Calculated properties

| Crystal | Space group | System | Functional | Remark | Result | observed |
|---|---|---|---|---|---|---|
| Cu7P | Fm-3m | - | DFT (r2SCAN) | - | lattice constant a 7.185 Å; density 8.521 g/cm³; mean distance to the nearest neighbour 2.540 Å | - |
| Pt4S3Se5 | P3m1 | +2% biaxial strain in the (0001) plane | r²SCAN+D3(BJ) | - | lattice constant a 3.734 Å; lattice constant c 19.82 Å; density 8.819 g/cm³; mean distance to the nearest neighbour 2.476 Å; shortest distance from S to its first shell of neighbours 2.445 Å; longest distance from S to its first shell of neighbours 2.446 Å | - |
| Be3MgSeTe3 | R3m | -0.8% uniaxial strain along [0001] | hybrid DFT (HSE06) | - | lattice constant a 4.020 Å; lattice constant c 40.05 Å; density 4.561 g/cm³; mean distance to the nearest neighbour 2.398 Å; shortest distance from Mg to its first shell of neighbours 2.662 Å; longest distance from Mg to its first shell of neighbours 2.770 Å | - |
| Mo2Rh3RuSi2 | I4mm | -1.6% uniaxial strain along [110] | DFT (r2SCAN) | - | lattice constant a 3.917 Å; lattice constant c 13.94 Å; density 10.22 g/cm³; mean distance to the nearest neighbour 2.520 Å; shortest distance from Ru to its first shell of neighbours 2.440 Å; longest distance from Ru to its first shell of neighbours 2.440 Å | - |
| FO3SeY | P2_1/m | -1.5% uniaxial strain along [100] | DFT (r2SCAN) | - | lattice constant a 4.323 Å; lattice constant b 7.018 Å; lattice constant c 6.588 Å; density 3.914 g/cm³; mean distance to the nearest neighbour 1.848 Å; shortest distance from Y to its first shell of neighbours 2.156 Å | - |
| As3BGa4Sb2 | Cm | - | DFT (r2SCAN) | - | lattice constant a 13.32 Å; lattice constant b 4.007 Å; lattice constant c 9.819 Å; density 5.501 g/cm³; mean distance to the nearest neighbour 2.354 Å; β of the conventional cell 119.1 ° | - |
| Ti2MoAl2 | C2/m | - | DFT (r2SCAN) | - | lattice constant a 12.92 Å; lattice constant b 4.427 Å; lattice constant c 2.834 Å; density 5.135 g/cm³; mean distance to the nearest neighbour 2.631 Å; β of the conventional cell 101.5 ° | - |
| CN | Pnnm | -0.5% uniaxial strain along [010] | hybrid DFT (HSE06) | - | lattice constant a 3.918 Å; lattice constant b 5.236 Å; lattice constant c 2.357 Å; density 3.574 g/cm³; mean distance to the nearest neighbour 1.422 Å; shortest distance from C to its first shell of neighbours 1.422 Å | CN (Pnnm): a = 3.935 Å (single crystal, synchrotron single-crystal XRD, on the paper's own axes) |
| Nb2Ti6VZn3 | Cmmm | +1.2% biaxial strain in the (001) plane | DFT (r2SCAN) | - | lattice constant a 4.598 Å; lattice constant b 13.83 Å; lattice constant c 6.108 Å; density 6.159 g/cm³; mean distance to the nearest neighbour 2.728 Å; shortest distance from V to its first shell of neighbours 2.704 Å | - |
| hafnium zirconate (HfZrO4) | Pc | - | DFT (r2SCAN) | - | lattice constant a 5.078 Å; lattice constant b 5.051 Å; lattice constant c 5.266 Å; density 8.204 g/cm³; mean distance to the nearest neighbour 2.064 Å; β of the conventional cell 90.17 ° | - |
| BiSeO | I4/mmm | at 4 GPa | hybrid DFT (HSE06) | - | lattice constant a 3.929 Å; lattice constant c 15.19 Å; density 8.606 g/cm³; mean distance to the nearest neighbour 2.323 Å; shortest distance from Se to its first shell of neighbours 2.312 Å; longest distance from Se to its first shell of neighbours 2.312 Å | - |
| GaV | Cmcm | -0.75% biaxial strain in the (001) plane | DFT (r2SCAN) | - | lattice constant a 2.673 Å; lattice constant b 9.967 Å; lattice constant c 4.147 Å; density 7.254 g/cm³; mean distance to the nearest neighbour 2.514 Å; shortest distance from V to its first shell of neighbours 2.514 Å | - |
| AsFeNb | F-43m | - | DFT (r2SCAN) | - | lattice constant a 5.662 Å; density 8.184 g/cm³; mean distance to the nearest neighbour 2.452 Å | - |
| AlSr | R-3m | - | DFT (r2SCAN) | - | lattice constant a 4.505 Å; lattice constant c 25.39 Å; density 2.559 g/cm³; mean distance to the nearest neighbour 3.026 Å | AlSr (phase not stated): density 2.782 g/cm³ (X-ray density) |
| Cl4In2RbTl | P2/m | +1.2% biaxial strain in the (010) plane | DFT (r2SCAN) | - | lattice constant a 7.998 Å; lattice constant b 4.511 Å; lattice constant c 8.003 Å; density 4.035 g/cm³; mean distance to the nearest neighbour 3.218 Å; shortest distance from In to its first shell of neighbours 3.201 Å | - |
| ZrNi2Si2 | I4/mmm | - | DFT (r2SCAN) | - | lattice constant a 3.749 Å; lattice constant c 9.647 Å; density 6.484 g/cm³; mean distance to the nearest neighbour 2.381 Å; shortest distance from Ni to its first shell of neighbours 2.252 Å; longest distance from Ni to its first shell of neighbours 2.252 Å | a = 3.75, c = 9.68 Å (diffraction) |
| RuTi3 | Immm | +2% biaxial strain in the (001) plane | DFT (r2SCAN) | - | lattice constant a 3.161 Å; lattice constant b 4.574 Å; lattice constant c 8.886 Å; density 6.325 g/cm³; mean distance to the nearest neighbour 2.617 Å; shortest distance from Ti to its first shell of neighbours 2.563 Å | - |
| AlO2Pd | R-3m | - | DFT (r2SCAN) | - | lattice constant a 2.830 Å; lattice constant c 17.92 Å; density 6.628 g/cm³; mean distance to the nearest neighbour 1.928 Å; mean distance from Al to its 6 nearest neighbours 1.895 Å | - |
| Hf2Zr2S3Se5 | P3m1 | - | r²SCAN+D3(BJ) | - | lattice constant a 3.723 Å; lattice constant c 24.29 Å; density 5.869 g/cm³; mean distance to the nearest neighbour 2.615 Å; shortest distance from Hf to its first shell of neighbours 2.548 Å; longest distance from Hf to its first shell of neighbours 2.674 Å | - |
| GaN2Sc | R-3m | - | DFT (r2SCAN) | - | lattice constant a 3.119 Å; lattice constant c 14.87 Å; density 5.676 g/cm³; mean distance to the nearest neighbour 2.171 Å; shortest distance from Sc to its first shell of neighbours 2.217 Å; longest distance from Sc to its first shell of neighbours 2.217 Å | - |
| GeLaPRu2 | I4mm | -1% biaxial strain in the (001) plane | DFT (r2SCAN) | - | lattice constant a 4.136 Å; lattice constant c 10.39 Å; density 8.306 g/cm³; mean distance to the nearest neighbour 2.522 Å; shortest distance from Ge to its first shell of neighbours 2.442 Å; longest distance from Ge to its first shell of neighbours 2.863 Å | - |
| antiperovskite CCo3Mg | - | - | DFT-PBEsol | - | lattice constant a 3.728 Å; density 6.833 g/cm³; mean distance to the nearest neighbour 2.018 Å; mean distance from Co to its 2 nearest neighbours 1.864 Å | a = 3.802 Å (powder X-ray diffraction) |
| MoPt2Au2 | P-3m1 | -1% uniaxial strain along [1-100] | DFT (r2SCAN) | - | lattice constant a 2.795 Å; lattice constant c 11.89 Å; density 18.02 g/cm³; mean distance to the nearest neighbour 2.752 Å; shortest distance from Au to its first shell of neighbours 2.795 Å; longest distance from Au to its first shell of neighbours 3.043 Å | - |
| AgCa8Pd3 | P422 | - | DFT (r2SCAN) | doubtful: the k-mesh, or the interpolation on it, may be too coarse | lattice constant a 7.182 Å; lattice constant c 6.618 Å | - |